AlB2N2P in I-4m2, #119, [100] axis strained uniaxially by -3.6%
functional: DFT (PBEsol)
effective mass of electrons: 0.32 m_e

TaHfC2 in P4/mmm, #123, using the TaNbC2 cell parameters
functional: WC
average DOS within approximately ±0.2 eV of the Fermi level: 0.259 states/eV per atom
mean Fermi speed: 8.136 10⁵ m/s

α-Ta
functional: DFT (PBEsol)
bulk modulus K: 208 GPa
experiment: bulk modulus = 200 GPa

Sc2GaN3 in I4/mmm, #139
functional: DFT (PBEsol)
ρ: 5.210 g/cm³
mean nearest-neighbour (NN) spacing: 2.153 Å
unit-cell parameter a: 3.126 Å
c lattice constant: 13.15 Å
mean bond length between the Ga site and its 6 nearest neighbours: 2.193 Å

white tin (Sn), (001) in-plane biaxial strain of +1.5%
functional: DFT (PBE)
calculated electronic band gap: 0.0 eV
experiment: unstrained Sn (I41/amd): band gap = 0 eV (a metal, no gap)

Hf2Ge in I4/mcm, #140
functional: BLYP
remark: doubtful: the k-mesh, or the interpolation on it, may be too coarse
average DOS within approximately ±0.2 eV of the Fermi level: 0.418 states/eV per atom

Pt2Si in I4/mmm, #139, (001) in-plane biaxial strain of +0.5%
functional: DFT (LDA)
average DOS within approximately ±0.2 eV of the Fermi level: 0.258 states/eV per atom
mean Fermi speed: 10.14 10⁵ m/s
energy relative to the unstrained structure: 0.829 meV per atom
average in-plane stress (σxx + σyy)/2 (tensile > 0): 1.730 GPa

Al3PSb2 in P3m1, #156
functional: vdW-DF-C09
calculated electronic band gap: 0.3 eV